Computed values

compound; symmetry; case; theory; remark; static dielectric constant ε_0; lab value
Sc2InYN4; P2/m; -; N12; doubtful; 60.1; -
Bi2ScAlO6; R3; -; r²SCAN; -; 41.1; -
ordered Cd0.5Mg0.5S0.25Se0.75; P3m1; -; GGA-PBEsol; doubtful; 8.7; -
ordered Ga0.75Al0.25P0.5As0.5; P3m1; +2.4% uniaxial strain along [1-100], other dimensions held; GGA-PBEsol; doubtful; 13.3; -
Si2CN4; Aea2; +0.75% shear strain between [001] and [100]; r²SCAN; -; 6.3; -
Sr6ZrO8; Fm-3m; -; r²SCAN; -; 13.7; -
calcium oxide (CaO); F-43m; -; r²SCAN+D4; -; 6.7; CaO (Fm-3m): static permittivity 11.1 (infrared dielectric response)
Na2Al2OSe3; C2; -; r²SCAN; -; 9.7; -